First-principles data

According to PBEsol, magnesium selenide (#160) has an atomic volume of 26.2 Å3/atom.
According to MACE-MPA-0 (machine-learned potential), Mg3Sr3As4P2 (P-62m) has an enthalpy of formation of -0.76 eV per atom.
At the MACE-MPA-0 (machine-learned potential) level, IrPtRuV (#47) shows a bulk modulus of 306 GPa.
According to r2SCAN, C$_{2}$SSeY$_{4}$ (#187) has a computed direct band gap of 0.599 eV.
According to MACE-MPA-0 (machine-learned potential), Au$_{3}$Ni (#123) ((001) in-plane biaxial strain of -3%) has an atomic volume of 16.1 Å3/atom.
At the HSE06+D3 level, BiTeBr (P21/m) (remark: without LO-TO splitting) shows a highest-frequency Γ mode without LO–TO splitting of 159 cm⁻¹. In experiments on BiTeBr (ambient-pressure layered phase, BiTeI type, P3m1), the highest zone-centre phonon is 152 cm⁻¹ (single crystal, 300 K, Raman spectroscopy).
At the PET-OMat-S (machine-learned potential) level, Cu$_{3}$Pt (#166) (constrained to the Cu$_{3}$Ni lattice) (remark: without LO-TO splitting) shows a highest-frequency Γ mode without LO–TO splitting of 314 cm⁻¹.
At the PBEsol level, GaAl2P2N (Imm2) shows an average electron effective mass of 0.21 m_0.
At the vdW-DF-cx level, Mg5STe4 (I-4m2) (remark: doubtful: it includes the strain energy of another functional's geometry) shows an enthalpy of formation of -0.98 eV per atom.
According to N12, cubic tin monotelluride ((111) in-plane biaxial strain of +2%) has an atomic volume of 32.1 Å3/atom. Measurements on unstrained SnTe (Fm-3m) find a volume of 31.45 Å³/atom (diffraction).
At the PBEsol level, Sn$_{2}$YZn (#123) shows an enthalpy of formation of -0.48 eV per atom.
At the PBEsol level, CdPb$_{2}$S$_{3}$ (#71) (remark: doubtful: it relaxed to a cell whose proportions differ from the given one's by over 8%) shows an atomic volume of 23.7 Å3/atom.
At the HSE06 level, O$_{6}$RuSrTe (#149) (-1.6% strain applied along the [0001] axis) shows a highest spin moment of any atom of 1.338 Bohr magnetons, a strain energy per atom of 1.076 meV atom⁻¹ and a σ (uniaxial, tension positive) of -1.522 GPa.
At the LDA level, AsBa$_{4}$ClSe$_{2}$ (#10) (remark: without LO-TO splitting) shows a highest-frequency Γ mode without LO–TO splitting of 153 cm⁻¹.
At the r2SCANh level, Tl2Na2TiTe4 (C222) shows a computed direct band gap of 2.299 eV.
According to PBEsol, AgNi$_{4}$Sc (#216) (remark: doubtful) has an enthalpy of formation of -0.33 eV per atom.
According to PET-OMat-S (machine-learned potential), AuNi$_{2}$PtSi$_{2}$ (#156) has an elastic modulus C$_{44}$ of 39.81 GPa, a Voigt-Reuss-Hill Poisson ratio ν$_{VRH}$ of 0.360, a longitudinal acoustic velocity (polycrystalline average) of 4.214 km/s, a speed of sound (shear waves, polycrystal) of 1.970 km/s and a θ$_{D}$^el of 272.5 K.
At the BEEF-vdW level, Au$_{2}$Pd$_{3}$V (#65) (constrained to the TiPd$_{3}$Au$_{2}$ lattice) shows a magnetization M of 0.34 μB per atom.
According to SG4, BeBi$_{2}$Cs$_{4}$ (#166) has an enthalpy of formation of -0.23 eV per atom.
According to LDA, aluminum orthovanadate (#63) has an average ε$_{∞}$ of 4.149 and a polarization-averaged long-wavelength refractive index of 2.037.
At the r2SCAN level, BaIrZnIn (R3m) shows an enthalpy of formation of -0.36 eV per atom.
According to LDA, GeSi (#51) has a relative energy vs. the sphalerite-type polymorph of -1.48 meV atom⁻¹.
According to PBEsol, rutile germanium oxide (#136) (+1% strain applied along the [110] axis) has a strain energy per atom of 1.013 meV atom⁻¹ and a σ (uniaxial, tension positive) of 3.948 GPa.
At the r2SCAN level, Ba$_{2}$NSbSr (#123) shows a lowest ω$_{opt}$(Γ) (< 0 if imaginary) of -38.90 cm⁻¹.
At the r2SCAN+D3(BJ) level, Pt$_{3}$SSe$_{3}$Te$_{2}$ (#156) shows an a-axis length of 3.796 Å, a cell parameter along the c axis of 15.97 Å, a volumetric mass density of 9.244 g cm⁻³ and a mean nearest-neighbor separation of 2.545 Å.
According to r2SCAN, AuPt$_{6}$Sb (#225) has a volumetric mass density of 19.12 g cm⁻³, a mean nearest-neighbor separation of 2.838 Å, an a-axis length of 8.028 Å and an average distance from the Au site to its 12 nearest neighbors of 2.838 Å.
At the HSE06 level, FGeLaN$_{2}$ (#63) shows a computed energy band gap of 2.61 eV.
According to rev-vdW-DF2, cobalt monoboride (#62) ((001) in-plane biaxial strain of -0.8%) has an atomic volume of 7.6 Å3/atom. Experimentally, unstrained CoB (Pnma) has a volume of 7.86 Å³/atom (diffraction).
According to LDA, Al$_{2}$GaZr (#139) has a D(E) averaged from about 0.2 eV below to about 0.2 eV above E$_{F}$ of 0.305 states/eV per atom and an average v$_{F}$ of 6.719 10⁵ m/s.
At the PBEsol level, PbSe$_{4}$Sr$_{3}$ (#123) ((001) in-plane biaxial strain of +0.5%) (remark: doubtful) shows an average ε$_{∞}$ of 8.041 and a polarization-averaged long-wavelength refractive index of 2.836.
At the TM level, Mo$_{2}$Si (#162) shows a computed energy band gap of 0.00 eV.
According to PET-OMAD-S (machine-learned potential), CdAgPt2In2 (P-4m2) has an atomic volume of 20.9 Å3/atom.